tetragonal ordered Rb$_{0.25}$Na$_{0.75}$Li$_{3}$SiO$_{4}$ (space group No. 87) / r²SCAN / bulk elastic modulus 77 GPa
monoclinic Ag$_{3}$In(PO$_{4}$)$_{2}$ (space group No. 12) / r²SCAN / cell volume per atom 13 Å³/atom
orthorhombic Sc$_{4}$As$_{3}$Te (space group No. 65), (010) facet / r²SCAN (remark: on the ScAs side of (010), N next to Sc, H to As and Sc) / r2SCAN activation energy for dissociation of adsorbed NH$_{3}$ 1.48 eV / DFT-r2SCAN reaction barrier for NH$_{3}$ dissociation starting from the free molecule and clean surface 0.36 eV / dissociative chemisorption energy of NH$_{3}$ with fragments on neighbouring sites at the r²SCAN level 0.32 eV / NH$_{3}$ dissociation TS energy (r2SCAN) 0.359 eV
Bi2Te2O5(TeO3)2 (space group P21/c) / HSE06 / cell volume per atom 16 Å³/atom [observed: volume 15.40 Å³/atom (diffraction)]
trigonal Ca$_{2}$TiN$_{2}$ (space group No. 164) / r2SCAN+rVV10 / bulk elastic modulus 87 GPa
rhombohedral HfTaC$_{2}$ (space group No. 166), (10$\bar{1}$4) facet / the study of adsorption in HSE06 (starting from r2SCAN's structures) / H adsorption energy (HSE06) 0.03 eV / S adsorption energy (HSE06) -0.90 eV / ΔΔE_ads(H − S) from HSE06 hybrid DFT 0.92 eV
trigonal SrRu$_{2}$O$_{6}$ (space group No. 162), (11$\bar{2}$2) facet / r²SCAN / specific surface energy 0.9 J/m2
211 MAX phase Ta$_{2}$AlC, (0001) facet / r²SCAN / r²SCAN ΔE$_{ads}$(H) -1.322 eV
orthorhombic Ni$_{8}$ZnSi$_{2}$ (space group No. 71), (121) facet, NM calculation / r²SCAN / electron work function 4.7 eV
RuGa31Sb24As8 (space group Cm) / r2SCAN+rVV10 / volumetric mass density 5.61 g/cm³ / energy relative to the most stable decomposition products 51 meV atom⁻¹ / cohesive energy 3.22 eV/atom / density of states at the Fermi level 0.00 per eV per atom
orthorhombic TaTe$_{3}$ (space group No. 63) / r2SCAN+rVV10 / bulk elastic modulus 42 GPa
trigonal MgGeTeO$_{6}$ (space group No. 163) / r2SCAN+U, scaled to measurement / r²SCAN+U emission energy E$_{em}$ of Mn²⁺ 2.05 eV
triclinic Pt$_{2}$Cu$_{13}$ (space group No. 2), (221) facet / r²SCAN / specific surface energy 1.6 J/m2
LiGaSe2 (space group Pna21), (010) surface / band alignment in G0W0 (on r2SCAN's bands) / G₀W₀ ionisation potential (IP) 7.27 eV / electron affinity χ of the lowest-energy surface from G_0W_0 3.44 eV
monoclinic La$_{16}$FeO$_{16}$Se$_{3}$S$_{8}$ (space group No. 8) / HSE06 / calculated energy gap 1.2 eV
tetragonal Sc$_{5}$Ag$_{3}$ (space group No. 123) / r²SCAN (remark: the magnetic order is undecided) / magnetization M 0.0 μB per atom
hexagonal Hf$_{2}$Fe$_{3}$Ir (space group No. 194), (10$\bar{1}$0) facet / r²SCAN (remark: on (10−10), with the saddle 0.85 eV below the gas) / DFT-r2SCAN reaction barrier for H$_{2}$O dissociation starting from the free molecule and clean surface 0.00 eV
Ti3Ru (space group Immm) / r²SCAN / ΔE$_{f}$ -0.4 eV/atom
orthorhombic CaCo$_{3}$Si$_{2}$ (space group No. 74), (011) facet / r²SCAN / electron work function 2.7 eV
rhombohedral Hf$_{4}$CN$_{3}$ (space group No. 166) / r²SCAN / shear modulus 182 GPa / tensile modulus 445 GPa
orthorhombic Zr$_{3}$ZnO (space group No. 63), (001) facet / the study of adsorption in HSE06 (starting from r2SCAN's structures) / H adsorption energy (HSE06) -1.55 eV
orthorhombic Pb$_{23}$GeO$_{24}$ (space group No. 38), (102) facet / r2SCAN+rVV10 / specific surface energy 0.4 J/m2
orthorhombic CuZn$_{3}$InS$_{5}$ (space group No. 20) / HSE06 / calculated direct band gap 2.01 eV / calculated E$_{g}$^SOC 2.01 eV / volumetric mass density 4.31 g/cm³ / energy relative to the most stable decomposition products 3 meV atom⁻¹
rhombohedral ordered Hf$_{1.5}$Zr$_{0.5}$C (space group No. 166) / r²SCAN / volumetric mass density 10.88 g/cm³ / energy relative to the most stable decomposition products 45 meV atom⁻¹ / cohesive energy 7.44 eV/atom / density of states at the Fermi level 0.56 per eV per atom